monoclinic Cu1 Mn3 O4 (C2/m) / r2SCAN+U / DOS at the Fermi level 0.349 per eV per atom
triclinic S5 Si1 Ti2 (P-1) / r2SCAN+rVV10 / magnetic moment 0.0 μB per atom
orthorhombic Hf1 O2 (Pnma) / r²SCAN / atomic volume 14 Å³ per atom; vs measured: Hf1 O2 (P21/c): volume 11.53 Å³/atom (diffraction)
Cs8MoAs14S4 (C2), start: HSE06 / G₀W₀@HSE06 / minimum direct G0W0 band gap (HSE06 starting point) 1.53 eV / difference between the lowest direct and fundamental band gaps (E_dir − E_g) from G₀W₀ on top of HSE06 0.00 eV
Sm16AsS15 (Im-3m) / the free ion's multiplets / effective magnetic moment of the free f ion at 300 K 1.6 μB
cubic Al1 Au2 Sc1 (Fm-3m), (110) surface / r²SCAN / surface energy 1.2 J/m^2
orthorhombic Ag2 Nb2 S5 (Pnma) / r2SCAN+rVV10 / E_form -0.8 eV/atom
triclinic Nb2 O5 Zr1 (P-1), no spin / r²SCAN / ρ 5.86 g/cm3 / atomisation energy per atom 7.03 eV/atom / DOS at the Fermi level 0.177 per eV per atom